According to PBEsol, AgSn3 (P-6m2) has a lowest zone-center optical phonon frequency (negative if imaginary) of 23.86 cm^-1.

At the PBEsol level, TiVC2 (P4/mmm) (same cell size and shape as TiNbC2) shows a mean nearest-neighbour (NN) spacing of 2.182 Å and a mean V-site bond distance (CN = 6) of 2.189 Å.

At the r2SCAN+SOC level, WC-type ZrTe (uniaxially strained by +2.4% along [0001]) (remark: doubtful) shows a D(E) averaged from about 0.2 eV below to about 0.2 eV above EF of 0.128 states/eV per atom.

At the LDA level, body-centered cubic Nb shows a D(E) averaged from about 0.2 eV below to about 0.2 eV above EF of 1.538 states/eV per atom and a ⟨vF⟩ of 5.551 10⁵ m/s.

At the PBEsol level, HfTaN2 (P-6m2) (same cell size and shape as HfMoN2) (remark: without LO-TO splitting) shows a highest Γ-point phonon frequency of 682 cm^-1.

According to SevenNet-0 (machine-learned potential), B2NP (I-42d) has a C44 of 91.42 GPa, a Poisson's ratio from the Hill-averaged bulk and shear moduli of 0.292, an empirically estimated Vickers hardness of 12.34 GPa, a longitudinal sound speed in the polycrystalline material of 9.206 km/s, a vt (polycrystal) of 4.986 km/s and a θD^el of 814.6 K.

In experiments on unstrained BP (F-43m), the volume is 11.77 Å³/atom (diffraction). At the TPSS level, c-BP (uniaxially strained by +1% along [111]) shows a volume per atom of 11.8 Å3/atom.

According to PBEsol, MAX-phase Ti2CGa has a phonon-limited basal-plane resistivity at 300 K of 9.899 μΩ-cm, a c-axis resistivity due to electron-phonon scattering at 300 K of 43.17 μΩ-cm, a dimensionless electron–phonon coupling λel-ph of 0.171 and an electron mean free path at 300 K of 12.87 nm.

According to EAM (force field), AlWMoNi (F-43m) has an incompressibility of 144 GPa.

When Ag2S (P21/c) is measured, the volume is 17.97 Å³/atom (diffraction). At the PBE level, Ag2S (Pn-3m) shows a volume per atom of 27.5 Å3/atom.

As measured, YAu (Pm-3m) has a = 3.559 Å (CsCl type, 298 K). At the PBEsol level, CsCl-type YAu shows a volumetric mass density of 10.59 g cm⁻³, a mean nearest-neighbour (NN) spacing of 3.076 Å, a lattice constant a of 3.552 Å and a mean Y-site bond distance (CN = 8) of 3.076 Å.

At the PBE level, Sr2CuO3 (Immm) (same cell size and shape as Sr2PdO3) shows a D(E) averaged from about 0.2 eV below to about 0.2 eV above EF of 0.121 states/eV per atom.

When BaTiO3 (P4mm) is measured, the band gap is 3.3 eV (n-type). According to PW91, rhombohedral BaTiO3 (pressurized to 2.5 GPa) has a computed electronic band gap of 2.33 eV.

In experiments on KF (Fm-3m) at ambient pressure, the volume is 19.11 Å³/atom (diffraction). According to PBE, KF (Fm-3m) (pressurized to 5 GPa) has a volume per atom of 17.6 Å3/atom.

At the PBE level, Y2MgB6 (R-3m) shows a longitudinal sound speed in the polycrystalline material of 8.724 km/s, a vt (polycrystal) of 5.474 km/s and a θD^el of 798.5 K.

At the PBEsol level, C15 LaNi2 (Fd-3m) (remark: without LO-TO splitting) shows a highest Γ-point phonon frequency of 232 cm^-1.